DFT results

ordered Ge₁.₅Si₁.₅N₄ (space group C2, no. 5) (+2.4% equibiaxial strain in (010), other strain components zero) was studied in PBE0@PBE, where its calculated direct gap Eg,dir equals 4.495 eV.
Within PBE0@PBE, SnSi₅ (space group Imm2, no. 44) (pressurized to 0.5 GPa) is found to have a calculated direct gap Eg,dir of 1.764 eV.
Within PBE0@PBE, Al₂SiO₅ (space group Cmcm, no. 63) is found to have a calculated direct gap Eg,dir of 8.399 eV. Experimentally, Al2SiO5 (Pnma) has a band gap of 9.1 eV (single crystal, XPS valence edge plus core-level electron energy loss onset).
An isolated sheet of ordered WS₁.₅Se₀.₅ (+4% uniaxial strain along the shortest lattice vector) was studied in DFT-HSE06, where its calculated direct gap Eg,dir equals 2.052 eV.
Within DFT-r2SCAN, Na₆SbBi (space group P-6m2, no. 187) is found to have a calculated direct gap Eg,dir of 0.603 eV.
ZrHfCaBaO₆ (space group Pmmm, no. 47) (pressurized to 3 GPa) was studied in PBE0@PBE, where its calculated direct gap Eg,dir equals 6.083 eV.
Within DFT-PBE, InBr (space group Pm-3m, no. 221) is found to have a calculated direct gap Eg,dir of 1.050 eV. Experiment gives InBr (Cmcm) a smallest direct gap of 2.33 eV (2 K, polarised reflection).
wurtzite ZnSe (space group P63mc) (+2% biaxial strain in the (0001) plane) was studied in HSE06@PBE, where its calculated direct gap Eg,dir equals 2.277 eV. Measurements on unstrained ZnSe (wurtzite, P63mc) find a band gap of 2.8 eV (0 K, direct).
InF₃ (space group R-3c, no. 167) was studied in PBE+D3(BJ), where its calculated direct gap Eg,dir equals 3.984 eV. Experimentally, it has a band gap of 8.2 eV.
Within HSE03, AlGaSc₂O₆ (space group R3, no. 146) is found to have a calculated direct gap Eg,dir of 5.887 eV.
Zn₄PbS₅ (space group R3m, no. 160) was studied in DFT-HSE06, where its calculated direct gap Eg,dir equals 1.990 eV.
β-SiC (biaxially strained by -2% in the (111) plane) was studied in HSE06@PBE, where its calculated direct gap Eg,dir equals 5.636 eV. As measured, unstrained SiC (cubic, F-43m) has a smallest direct gap of 6.0 eV (300 K).